rock-salt LiCl (Fm-3m)
functional: the RPA on the volume (on r2SCAN's orbitals)
volume by the RPA: 16.24 Å³ per atom
experimental value: volume 17.00 Å³/atom (diffraction)

monoclinic Ag2InI5 (C2)
functional: the RPA on the volume (on r2SCAN's orbitals)
volume by the RPA: 38.05 Å³ per atom

orthorhombic aluminum oxyhydroxide (Pca2_1)
functional: the RPA on the volume (on r2SCAN's orbitals)
volume by the RPA: 7.19 Å³ per atom
experimental value: AlO(OH) (Pnma): volume 7.38 Å³/atom (diffraction)

tetragonal Cs6Te2S (I4/mmm)
functional: the RPA on the volume (on r2SCAN's orbitals)
volume by the RPA: 52.95 Å³ per atom

orthorhombic CsAgI2 (Cmcm)
functional: the RPA on the volume (on r2SCAN's orbitals)
volume by the RPA: 39.94 Å³ per atom

cubic ordered Ta0.5Nb0.5Ir3 (Fm-3m)
functional: the RPA on the volume (on r2SCAN's orbitals)
volume by the RPA: 14.79 Å³ per atom

tetragonal Li14MgF16 (I4/mmm)
functional: the RPA on the volume (on r2SCAN's orbitals)
volume by the RPA: 8.48 Å³ per atom

clinoenstatite (magnesium metasilicate)
functional: the RPA on the volume (on r2SCAN's orbitals)
volume by the RPA: 10.40 Å³ per atom
experimental value: volume 10.41 Å³/atom (diffraction)

Li2Pd(OH)6 (P-3)
functional: the RPA on the volume (on r2SCAN's orbitals)
volume by the RPA: 7.38 Å³ per atom

Y(OH)2Cl (P21/m)
functional: the RPA on the volume (on r2SCAN's orbitals)
volume by the RPA: 11.73 Å³ per atom

hexagonal In11Sn (P6/mmm)
functional: the RPA on the volume (on r2SCAN's orbitals)
volume by the RPA: 26.16 Å³ per atom

LiSbBr4 (P2/m)
functional: the RPA on the volume (on r2SCAN's orbitals)
volume by the RPA: 28.38 Å³ per atom

trigonal thorium monocarbide (P-3m1)
functional: the RPA on the volume (on r2SCAN's orbitals)
volume by the RPA: 19.09 Å³ per atom
experimental value: ThC (Fm-3m): volume 24.46 Å³/atom (diffraction)

BaH2 (P63/mmc)
functional: the RPA on the volume (on r2SCAN's orbitals)
volume by the RPA: 16.74 Å³ per atom
experimental value: BaH2 (Pnma): volume 18.54 Å³/atom (diffraction)

monoclinic BaYAuSe3 (C2/m)
functional: the RPA on the volume (on r2SCAN's orbitals)
volume by the RPA: 29.81 Å³ per atom

cubic cesium hydride (Pm-3m)
functional: the RPA on the volume (on r2SCAN's orbitals)
volume by the RPA: 26.87 Å³ per atom
experimental value: CsH (Fm-3m): volume 32.40 Å³/atom (diffraction)

orthorhombic Fr2SbH (Pnma)
functional: the RPA on the volume (on r2SCAN's orbitals)
volume by the RPA: 41.18 Å³ per atom